trigonal bismuth scandium oxide Bi$_{3}$ScO$_{6}$ (space group P3m1) was studied in DFT (PBEsol), where its average volume per atom equals 14.1 Å^3/atom. Within PET-OMat-S (machine-learned potential), Cr2HfCN2 (space group I4/mmm) (remark: not the ground state) is found to have an average volume per atom of 10.4 Å^3/atom. Within vdW-DF-cx, CuInCr4S8 (space group F-43m) (remark: doubtful) is found to have a density of electronic states g(E) within roughly 0.4 eV on either side of the Fermi level of 0.101 states/eV per atom and a spin polarization ratio near the Fermi energy of 42.81 %. Within MACE-MPA-0 (machine-learned potential), Sr2ZnMoO6 (space group I4/m) is found to have an average volume per atom of 12.9 Å^3/atom. Experimentally, Sr2ZnMoO6 (I4/m) has a volume of 12.46 Å³/atom (diffraction). hexagonal GaAs (gallium(III) arsenide) (space group P6$_{3}$mc) (cell parameters taken from InAs) was studied in GFN1-xTB (tight binding), where its lowest optical phonon frequency at Γ (imaginary shown as negative) equals 55.97 cm⁻¹. trigonal MgCdSSe (space group P3m1) was studied in DFT (PBEsol), where its calculated min. direct gap equals 1.289 eV. Within DFT (LDA), monoclinic Ge$_{4}$S$_{3}$Se$_{5}$ (space group C2) is found to have a CBM effective mass of 0.51 m_0. trigonal Ge$_{2}$Si (space group P3m1) was studied in GW (G₀W₀@LDA), where its calculated band gap equals 0.71 eV. Within DFT (r2SCAN), orthorhombic ruthenium palladium cobalt silicide RuPd$_{2}$Co$_{3}$Si$_{3}$ (space group Amm2) is found to have a net magnetization of 0.42 μB per atom. Within DFT (PBEsol), cubic chromium platinum nitride Cr$_{3}$PtN (space group Pm-3m) (in the ferromagnetic phase) is found to have a net magnetization of 0.17 μB per atom. trigonal MnGeN$_{2}$ (manganese germanium nitride) (space group P3m1) was studied in DFT (PBE) (remark: not the ground state), where its average volume per atom equals 11.3 Å^3/atom. rhombohedral sodium titanium nickel oxide NaTi$_{2}$Ni$_{6}$O$_{13}$ (space group R-3) was studied in PBE+U, where its average volume per atom equals 10.8 Å^3/atom.